| compound | symmetry | theory | remark | result | experiment |
|---|---|---|---|---|---|
| RbN3 | P4/mmm | r²SCANh | without LO-TO splitting | highest optical phonon frequency at Γ 2164 cm^-1 | RbN3 (I4/mcm): highest zone-centre phonon 2008 cm⁻¹ (infrared) |
| Ni2SiO4 spinel | - | r²SCAN+U | - | thermal-conductivity-weighted median phonon mean free path Λ50 at 300 K (Boltzmann transport, r2SCAN with Hubbard U) 124.0 nm; 4-phonon to total scattering rate ratio τ_4ph⁻¹/τ_tot⁻¹ for heat-carrying modes (phonon BTE, r2SCAN+U, 300 K) 3.0 % | - |